Task: estimate the PBEsol result for IrRhZnAl (F-43m) (remark: without LO-TO splitting).
Answer: top zone-centre optical mode 313 cm^-1

Task: estimate the vdW-DF result for cubic perovskite SrFeO3 (Pm-3m) (+4.5% [001] uniaxial strain) (remark: without LO-TO splitting).
Answer: top zone-centre optical mode 509 cm^-1
In the lab, unstrained SrFeO3 (cubic perovskite, Pm-3m) shows a highest zone-centre phonon of 559 cm⁻¹ (300 K, far-infrared ellipsometry).

Q: What does PBEsol give for ordered CdPbS1.5Te0.5 (R3m) (remark: without LO-TO splitting)?
A: The top zone-centre optical mode is 276 cm^-1.

Task: estimate the SevenNet-0 (machine-learned potential) result for Ni2Sn (Fd-3m) (remark: without LO-TO splitting).
Answer: top zone-centre optical mode 313 cm^-1

Task: estimate the r2SCAN result for Mg3O2Se (Immm) (remark: without LO-TO splitting).
Answer: top zone-centre optical mode 438 cm^-1

Q: What does HISS give for CaYC4 (Cmmm) (remark: without LO-TO splitting)?
A: The top zone-centre optical mode is 1928 cm^-1.

Task: estimate the PET-OMat-S (machine-learned potential) result for Rb2HgSiSe4 (I-42m) (remark: without LO-TO splitting).
Answer: top zone-centre optical mode 383 cm^-1

Task: estimate the SevenNet-l3i5 (machine-learned potential) result for CaRhNiSn2 (I-4m2) (remark: without LO-TO splitting).
Answer: top zone-centre optical mode 209 cm^-1

Q: What does PBEsol give for AlSiCN (P3m1) (remark: without LO-TO splitting)?
A: The top zone-centre optical mode is 792 cm^-1.

Q: What does PET-OMat-S (machine-learned potential) give for Ga6N5As (P31m) (remark: without LO-TO splitting)?
A: The top zone-centre optical mode is 614 cm^-1.

Q: What does HSE06 give for CaTiPt2In (I-4m2) (remark: without LO-TO splitting)?
A: The top zone-centre optical mode is 230 cm^-1.

Task: estimate the PBEsol result for Mo2RhCo (Pmmm) (+2.4% [001] uniaxial strain) (remark: without LO-TO splitting).
Answer: top zone-centre optical mode 219 cm^-1